{"formula": "L12 Ni3Ge", "case": "Ga-on-Ge substitution, 1/8 substitution", "xc": "SOGGA", "electronic DOS in a window of about ±0.4 eV centered on the Fermi energy [states/eV per atom]": 0.763}
{"formula": "La3GaO", "sg": "#123", "case": "neutral interstitial Ga, 25-atom supercell, referenced to the pure elements", "xc": "MACE-MPA-0 (machine-learned potential)", "formation energy [eV]": 0.50}
{"formula": "MgCu2SnTe4", "sg": "#121", "case": "In-on-Sn substitution, 1/4 substitution", "xc": "PBEsol", "ΔE_sub [eV]": -0.26}
{"formula": "Rh3Bi2S2", "sg": "#199", "case": "neutral interstitial Bi, 28-atom supercell, referenced to the pure elements", "xc": "r²SCAN", "formation energy [eV]": 3.06}
{"formula": "ScHfCo2 (110) surface", "sg": "#123", "case": "6.6 Å thick film", "xc": "PBEsol", "E_vac − E_F [eV]": 4.11}
{"formula": "Sc3Ta2NbC6", "sg": "#12", "xc": "SevenNet-l3i5 (machine-learned potential)", "Voigt–Reuss–Hill shear modulus [GPa]": 154.5, "modulus of elasticity (Hill average) [GPa]": 373.6, "VRH Poisson's ratio": 0.209, "aggregate compressional wave velocity V_P [km s⁻¹]": 7.382, "transverse elastic wave velocity in the polycrystal [km s⁻¹]": 4.478, "Θ_D (elastic) [K]": 645.6}
{"formula": "BaLa2Pt", "sg": "R-3m", "xc": "r²SCAN", "E_f [eV/atom]": -0.59}
{"formula": "Hf2Si", "sg": "#140", "xc": "LDA", "electronic DOS in a window of about ±0.4 eV centered on the Fermi energy [states/eV per atom]": 0.479}
{"formula": "Ta2VMoC2", "sg": "#156", "case": "neutral interstitial C, cell size N_atoms = 24", "xc": "r²SCAN", "electronic DOS in a window of about ±0.4 eV centered on the Fermi energy [states/eV per atom]": 0.414}
{"formula": "ordered Hf0.5Zr0.5Sb0.5As0.5 (11-20) surface", "sg": "#164", "case": "9.7 Å thick film", "xc": "HSE06", "E_vac − E_F [eV]": 3.98}
{"formula": "Sr2Cu2CoO2Se2", "sg": "I4/mmm", "case": "(100) surface, 5.8 Å film", "xc": "HSE06", "remark": "doubtful", "CBM depth below vacuum [eV]": 2.86}
{"formula": "β-MgMoO4", "sg": "C2/m", "case": "Ta substituting for Mg (site 2 of 2), 1 in 4", "xc": "PBEsol+DMFT", "max. long-lived d moment (PM state) [μ_B]": 0.787, "max. d-shell μ_inst [μ_B]": 1.637}
{"formula": "In2Ga2AlP4Sb", "sg": "Pm", "xc": "r²SCAN", "atomic volume [Å3/atom]": 24.0}
{"formula": "In4La2PtLi", "sg": "Pm", "xc": "r²SCAN", "electronic DOS in a window of about ±0.4 eV centered on the Fermi energy [states/eV per atom]": 0.566}
{"formula": "ordered Cd0.4Zn0.6S0.2Te0.8 (11-20) surface", "sg": "#160", "case": "4.3 Å thick film", "xc": "r²SCAN", "E_vac − E_VBM [eV]": 5.81}
{"formula": "Ti4InSbN2", "sg": "#187", "case": "neutral In-on-Sb antisite defect, 32-atom supercell, referenced to the pure elements", "xc": "r2SCAN+D3(BJ)", "formation energy [eV]": 0.02}
{"formula": "TiCoNi2Al4", "sg": "#123", "case": "Nb-on-Ti substitution, 1/4 substitution", "xc": "r2SCAN+SOC", "ΔE_sub [eV]": 0.40}
{"formula": "InAl2NP2", "sg": "I-4m2", "xc": "PBEsol", "atomic volume [Å3/atom]": 17.6}
{"formula": "ScGaAl", "sg": "#62", "xc": "r²SCAN", "atomic volume [Å3/atom]": 18.0}
{"formula": "Ca3RhIn3Ge2 (10-10) surface", "sg": "#189", "case": "6.3 Å thick film", "xc": "WC", "E_vac − E_F [eV]": 3.03}
{"formula": "Mg5ZnO6", "sg": "#155", "case": "N-on-O substitution (site 1 of 3), 1/24 substitution", "xc": "r2SCAN+rVV10", "cell spin magnetic moment [μ_B]": 1, "max. atomic spin moment m_s [μ_B]": 0.658}
{"formula": "Zr2N2S", "sg": "P-3m1", "case": "O substituting for N, 1 in 12", "xc": "HSE06", "remark": "doubtful: the k-mesh, or the interpolation on it, may be too coarse", "computed largest eigenvalue gap in the neighborhood of the Fermi level [eV]": 1.447, "expt.": "Zr2N2S (P63/mmc): optical gap = 2.9 eV (film, nanostructure, 99 nm, ellipsometry)"}
{"formula": "Y2ZnAl", "sg": "Fm-3m", "xc": "PBEsol", "E_f [eV/atom]": -0.41}
{"formula": "GaAl5 (11-20) surface", "sg": "#187", "case": "5.7 Å thick film", "xc": "r²SCAN", "computed band gap [eV]": 0.00}